- GaAl2BP4 (R3m), +2.4% biaxial strain in the (0001) plane, other dimensions held: HSE06 calculated min. direct gap 1.580 eV
- Zn3STe2 (Imm2, orthorhombic): GW (G0W0@HSE06) calculated min. direct gap 2.514 eV
- BaSI (Immm): GW (G0W0@HSE06) calculated min. direct gap 4.402 eV
- PbSn3Cs4Sb4 (P3m1, trigonal): r2SCANh calculated min. direct gap 0.632 eV
- GeIBr2 (C2/m), at 6 GPa: HSE06+D3 calculated min. direct gap 2.997 eV
- InLaSe2 (Pmn21, orthorhombic): HSE06 calculated min. direct gap 1.719 eV
- BaAsPN4 (Cc, monoclinic): EV93 calculated min. direct gap 2.803 eV
- PdNa2H6 (Fm-3m, cubic): MS1 calculated min. direct gap 4.292 eV
- rock-salt BaTe, +3% biaxial strain in the (110) plane: GW (G0W0@PBE) calculated min. direct gap 2.853 eV
- KCs3H4O4 (P1, triclinic): GW (G0W0@r2SCAN) calculated min. direct gap 6.096 eV
- Ag2YLaSr2Se6 (Cm, monoclinic), on the lattice of Sr2YLuAg2Se6: HSE06 calculated min. direct gap 1.379 eV
- RaLi4Sb2 (R-3m, rhombohedral), +1% biaxial strain in the (0001) plane: HSE06 calculated min. direct gap 1.620 eV, energy difference ΔE with respect to the unstrained lattice 1.255 meV per atom, average in-plane stress (tensile positive) 0.771 GPa
- Ga4C3 (R-3m, rhombohedral): GW (G0W0@r2SCAN) calculated min. direct gap 2.054 eV
- HgMgSi2As4 (I-4, tetragonal), on the lattice of MgHgSi2P4: HSE06 calculated min. direct gap 1.979 eV
- 2H-MoTe2 (P63/mmc), +1.5% uniaxial strain along [1-100]: TASK calculated min. direct gap 1.099 eV [experimental value: unstrained MoTe2 (P63/mmc): smallest direct gap 1.03 eV (room-temperature photoluminescence)]
- Li2TeF6 (P-31m, trigonal): PBEsol calculated min. direct gap 4.275 eV
- SnCd2S2Te (P3m1, trigonal), on the lattice of Cd2ZnS2Te: HSE06 calculated min. direct gap 1.353 eV
- CdLiRbO2 (C2/m, monoclinic), +3% biaxial strain in the (001) plane, other dimensions held: LDA calculated min. direct gap 1.167 eV
- La3Si2N3O4 (I-4m2, tetragonal): HSE06 calculated min. direct gap 3.005 eV, direction-averaged hole mass m_h (harmonic mean) 1.018 m_0
- Sn5S2Se2Te (R3m, rhombohedral), +1.2% biaxial strain in the (10-10) plane: HSE03 calculated min. direct gap 0.242 eV, energy difference ΔE with respect to the unstrained lattice 1.343 meV per atom, average in-plane stress (tensile positive) 0.617 GPa
- GaMgNO (Pca21, orthorhombic): HSE06 calculated min. direct gap 3.461 eV
- CdSe (P42/mnm, tetragonal), on the lattice of CdS: HSE06 calculated min. direct gap 2.027 eV [experimental value: unstrained CdSe (α, P63mc): band gap 1.74 eV (298 K)]
- Rb4SSe (R-3m, rhombohedral): HSE06 calculated min. direct gap 3.026 eV
- AlB2PAs2 (Imm2, orthorhombic), +2% uniaxial strain along [010]: HSE06 calculated min. direct gap 1.952 eV
- CrCu2S4 (P-42m, tetragonal), +2% biaxial strain in the (001) plane, other dimensions held: r2SCAN+rVV10 calculated min. direct gap 0.603 eV
- CdHgTe2 (Cm, monoclinic): HSE06 calculated min. direct gap 0.675 eV
- Al2Mg2S2Se3 (P-3m1, trigonal), -4.5% uniaxial strain along [1-100], other dimensions held: r2SCAN0 calculated min. direct gap 3.595 eV
- AlInPAs (P3m1, trigonal), -1.5% uniaxial strain along [1-100]: LDA calculated min. direct gap 0.961 eV
- Sn4SrSe5 (Immm, orthorhombic), -1% uniaxial strain along [010]: r²SCAN calculated min. direct gap 0.372 eV
- Zn3Cd4S6Se (R3m, rhombohedral), at 4 GPa: LDA calculated min. direct gap 0.623 eV
- Ga2PSb (Pmc21, orthorhombic): PBEsol calculated min. direct gap 0.155 eV
- Bi2S2Te (C2/m, monoclinic), -1.5% uniaxial strain along [100]: HSE06+D3(BJ) calculated min. direct gap 1.744 eV, energy difference ΔE with respect to the unstrained lattice 1.159 meV per atom, uniaxial stress (+ tensile, − compressive) -0.924 GPa